Crystal  Symmetry  System  Method  Remark  Result  experiment
monoclinic NbTe2  C2/m  (010) surface, 7.2 Å film  rev-vdW-DF2  doubtful: it includes the strain energy of another functional's geometry  surface energy 0.71 J/m2  -
GeSiO4  Pmn21  (100) surface, 8.3 Å film  SevenNet-l3i5 (machine-learned potential)  -  surface energy 1.95 J/m2  -
AlInN₅Y₃  Imm2, No. 44  -  PBEsol  -  volume 13.0 Å³/atom  -
Cl₂CsRb  P3̄m1, No. 164  (101̄0)-oriented surface, 8.0 Å thin film  PBE  -  electron affinity 1.71 eV  -
MoReSe₄  Cm, No. 8  ultrathin sheet, 3-layer  PBE+D3(BJ)  -  density of states within about 0.2 eV of the Fermi level 0.413 states/eV per atom  -
LiF  Fm-3m  (001) surface, 9.8 Å film  HSE06+D3(BJ)  -  calculated band gap 8.44 eV  bulk LiF (Fm-3m): band gap = 13.6 eV (direct, at zone centre)
Sc4Se3Te3  -  neutral Se vacancy (6-fold site) in a sheet, 20-atom cell  HSE06  doubtful  calculated widest gap near the Fermi level 0.739 eV  -
Ga₂PSb  Pmn2₁, No. 31  (110)-oriented surface, 10.7 Å thin film  RPBE  -  electron affinity 3.80 eV  -
L12 LaSn₃  Pm3̄m, No. 221  -  PET-OMAD-S (machine-learned potential)  -  energy of formation -0.58 eV/atom  formation enthalpy = -242.8 kJ/mol (powder, direct calorimetry)
CsCl-type AuCs  -  (110)-oriented surface, 9.3 Å thin film  PBEsol  doubtful: it includes the strain energy of another functional's geometry  surface energy 0.17 J/m2  -
CdHgSe₄Zn₂  Pm, No. 6  -  MACE-MPA-0 (machine-learned potential)  -  volume 27.0 Å³/atom  -
Co₂Si₂Zr  I4/mmm, No. 139  (100)-oriented surface, 5.6 Å thin film  PBEsol  -  work function 4.57 eV  -